Tb2Ir2Hg in C2/c, pH: 1 | a Pourbaix diagram (r2SCAN, with tabulated energies of ions and oxides) | Gibbs free energy relative to the stable Pourbaix phases at 0.5 V and pH 1 2.67 eV/atom | proportion of atoms other than O and H forming aqueous or gaseous species at 0.5 V and pH 1 40 % | V(O-containing solid products)/V(parent) at pH 1, E = 0.5 V 0.0